How well do first-principles methods describe Cu2Sb-type MnFeAs?

Volume: calculated: r²SCAN 14.63 Å³/atom; r2SCAN+rVV10 14.44 Å³/atom | lab: 14.00 Å³/atom (diffraction)